Calculated properties

With SevenNet-l3i5 (machine-learned potential), we obtain for NbTiSr$_{2}$O$_{6}$ (P4/mmm) a bulk elastic modulus of 164 GPa.

Calculations on AlB2-type TiB2 (P6/mmm) with optB88-vdW yield an electronic DOS in a window of about ±0.2 eV centered on the Fermi energy of 0.145 states/eV per atom.

With PBE+rVV10L, we obtain for 3R-tantalum disulphide a volume per atom of 19.7 Å3/atom. Measurements on TaS2 (Fmm2) find a volume of 35.06 Å³/atom (diffraction).

Calculations on orthorhombic perovskite magnesium metagermanate ((001) in-plane biaxial strain of -0.5%) with DFT (LDA) (remark: doubtful) yield a m$_{h}$* (harmonic average over directions) of 1.581 m₀.

Calculations on cubic perovskite rubidium nickel trifluoride with DFT (PBE) yield a volume per atom of 14.0 Å3/atom. In the lab, RbNiF3 (P63/mmc) shows a volume of 14.10 Å³/atom (diffraction).

With DFT (PBEsol), we obtain for Sr2Pd5Cd5 (P-6m2) (+1.2% biaxial strain in the (0001) plane) an electronic DOS in a window of about ±0.4 eV centered on the Fermi energy of 0.418 states/eV per atom, an E$_{strain}$ of 2.436 meV per atom and an average in-plane normal stress (+ tensile, − compressive) of 1.495 GPa.

With LAK, we obtain for L10 GaMn (P4/mmm) ((001) in-plane biaxial strain of +1.5%) a magnetic moment of 1.55 μ_B/atom.

With DFT (PBEsol), we obtain for SrCa$_{3}$ (Pm-3m) a bulk elastic modulus of 16 GPa.